Computed values

Within HSE12, NbS in P-6m2 is found to have a density of states within about 0.2 eV of the Fermi energy of 0.444 states/eV per atom and an average vF of 8.207 10⁵ m/s.
MnSi4 in Im-3m was studied in DFT-LDA, where its density of states within about 0.2 eV of the Fermi energy equals 0.621 states/eV per atom, its spin polarization ratio near the Fermi energy equals -21.22 % and its largest atomic spin magnetic moment equals 1.060 μ_B.
Within r2SCAN-L, the Zr-Nb-Ag compound Zr3NbAg2 in P4/mmm, No. 123 (on the lattice of Zr3NbPd2) is found to have a density of states within about 0.2 eV of the Fermi energy of 1.148 states/eV per atom.
Within HSE, Sr2RuRhFe2Si4 in C222 is found to have a density of states within about 0.2 eV of the Fermi energy of 0.360 states/eV per atom.
Within OFR2, the palladium indium antimonide PdInSb in P4/nmm, No. 129 is found to have a density of states within about 0.2 eV of the Fermi energy of 0.419 states/eV per atom.
Within GGA-PBEsol, the Ta-Pt compound TaPt2 in Cmcm, No. 63 (+1.5% uniaxial strain along [100]) is found to have a density of states within about 0.2 eV of the Fermi energy of 0.455 states/eV per atom, a strain energy of 4.078 meV per atom and a tension-positive uniaxial stress of 5.301 GPa.
Within DFT-LDA, Mg4AuCu in I422 is found to have a density of states within about 0.2 eV of the Fermi energy of 0.357 states/eV per atom.
TlSiTe3 in P-31m, No. 162 was studied in r2SCAN+SOC, where its density of states within about 0.2 eV of the Fermi energy equals 0.283 states/eV per atom.
the V-Rh-Ni compound VRh2Ni in P4/mmm, No. 123 (on the lattice of TiRh2Ni) was studied in GGA-PBEsol, where its density of states within about 0.2 eV of the Fermi energy equals 1.012 states/eV per atom, its average vF equals 2.555 10⁵ m/s and its largest atomic spin magnetic moment equals 0.000 μ_B.
tungsten in P6/mmm, No. 191 was studied in AM05, where its density of states within about 0.2 eV of the Fermi energy equals 1.260 states/eV per atom and its average vF equals 3.749 10⁵ m/s.
La2RhPd in P4/mmm was studied in rSCAN, where its density of states within about 0.2 eV of the Fermi energy equals 0.526 states/eV per atom.
Within revTPSS, the tin germanide SnGe4 in R3m, No. 160 (-0.8% uniaxial strain along [0001]) is found to have a density of states within about 0.2 eV of the Fermi energy of 0.043 states/eV per atom.
Within SCAN, the Mg-La-Ag compound Mg4LaAg in P4/mmm, No. 123 (remark: doubtful) is found to have a density of states within about 0.2 eV of the Fermi energy of 0.510 states/eV per atom.
the Nb-Rh-Cu compound NbRhCu4 in F-43m, No. 216 (at 6 GPa) was studied in GGA-PBEsol, where its density of states within about 0.2 eV of the Fermi energy equals 0.325 states/eV per atom.
Within r²SCAN, the Mg-Cu-Al compound Mg2CuAl in Amm2, No. 38 is found to have a density of states within about 0.2 eV of the Fermi energy of 0.300 states/eV per atom, an average vF of 9.260 10⁵ m/s, an intraband plasma frequency ωp (isotropic average) of 6.760 eV and an orientationally averaged ρλ figure of merit of 11.23 10⁻¹⁶ Ω m².
Within LAK, the strontium rhodium boride SrRh2B2 in Fddd, No. 70 is found to have a density of states within about 0.2 eV of the Fermi energy of 0.179 states/eV per atom.
Within r2SCAN+D3(BJ), face-centered cubic iridium (-1.5% uniaxial strain along [111]) is found to have a density of states within about 0.2 eV of the Fermi energy of 0.865 states/eV per atom, an average vF of 8.266 10⁵ m/s, an intraband plasma frequency ωp (isotropic average) of 10.96 eV, a bare in-plane plasma frequency ωp,ab of 10.96 eV, a Drude ħω_p (c-axis component) of 10.95 eV and an orientationally averaged ρλ figure of merit of 3.699 10⁻¹⁶ Ω m². Measurements on Ir (Fm-3m) find a product of resistivity and mean free path of 3.8 10⁻¹⁶ Ω m² (film, 295 K, by Fuchs' model, Fuchs-Sondheimer fit of resistivity against thickness).
the hafnium zirconium nickel boride HfZrNi4B4 in Cmmm, No. 65 was studied in r²SCAN, where its density of states within about 0.2 eV of the Fermi energy equals 0.515 states/eV per atom.
the yttrium zirconium arsenide Y2ZrAs3 in I4/mmm, No. 139 was studied in HISS, where its density of states within about 0.2 eV of the Fermi energy equals 0.237 states/eV per atom, its Voigt–Reuss–Hill shear modulus equals 68.36 GPa, its modulus of elasticity (Hill average) equals 166.8 GPa, its second-order elastic constant C11 equals 183.4 GPa, its second-order elastic constant C12 equals 84.73 GPa and its second-order elastic constant C13 equals 28.77 GPa.
Within r²SCAN, the Mo-Ni compound MoNi in Pmma, No. 51 is found to have a density of states within about 0.2 eV of the Fermi energy of 0.846 states/eV per atom.
Within HSE, LaPtGe2Al in I4mm (on the lattice of LaPtGe2Si) is found to have a density of states within about 0.2 eV of the Fermi energy of 0.294 states/eV per atom.
Within BLYP, YAu5 in F-43m is found to have a density of states within about 0.2 eV of the Fermi energy of 0.605 states/eV per atom.
Heusler SnPd2Hf in Fm-3m, No. 225 (-0.8% biaxial strain in the (001) plane) was studied in r²SCAN, where its density of states within about 0.2 eV of the Fermi energy equals 0.374 states/eV per atom, its average vF equals 5.535 10⁵ m/s, its strain energy equals -0.323 meV per atom and its average of the two in-plane principal stresses (tension taken as positive) equals 0.251 GPa.
Within r²SCAN, the Hf-Pt compound HfPt in P4/nmm, No. 129 is found to have a density of states within about 0.2 eV of the Fermi energy of 0.702 states/eV per atom and an average vF of 4.218 10⁵ m/s.
Within BEEF-vdW, the Mg-Zr-Ir compound MgZr2Ir3 in P4/mmm, No. 123 is found to have a density of states within about 0.2 eV of the Fermi energy of 0.515 states/eV per atom.
Within DFT-LDA, the zirconium titanium telluride ZrTiTe4 in P2/m, No. 10 (+1.8% shear strain between [010] and [100]) (remark: doubtful) is found to have a density of states within about 0.2 eV of the Fermi energy of 0.347 states/eV per atom.
InGa2SbAs4 in Pmm2 (on the lattice of InGa2AlAs4) was studied in AM05, where its density of states within about 0.2 eV of the Fermi energy equals 0.346 states/eV per atom.
the Pt-Ir-Cu compound PtIr2Cu3 in P-6m2, No. 187 was studied in GGA-PBEsol, where its density of states within about 0.2 eV of the Fermi energy equals 1.086 states/eV per atom.
Within WC, the Mg-Pt-Pd compound MgPt6Pd in Fm-3m, No. 225 (remark: doubtful) is found to have a density of states within about 0.2 eV of the Fermi energy of 1.016 states/eV per atom.
Within r²SCAN, the Nb-Ir compound Nb4Ir in I4/m, No. 87 is found to have a density of states within about 0.2 eV of the Fermi energy of 0.595 states/eV per atom.
Within HSE, the Ta-Cu-Zn compound TaCu2Zn3 in P4/mmm, No. 123 is found to have a density of states within about 0.2 eV of the Fermi energy of 0.280 states/eV per atom.
Within r²SCAN, the Mg-In compound Mg5In in R32, No. 155 is found to have a density of states within about 0.2 eV of the Fermi energy of 0.405 states/eV per atom, an intraband plasma frequency ωp (isotropic average) of 6.447 eV, a bare in-plane plasma frequency ωp,ab of 6.206 eV, a Drude ħω_p (c-axis component) of 6.902 eV, an orientationally averaged ρλ figure of merit of 12.13 10⁻¹⁶ Ω m² and a ρλ figure of merit for basal-plane transport of 12.86 10⁻¹⁶ Ω m².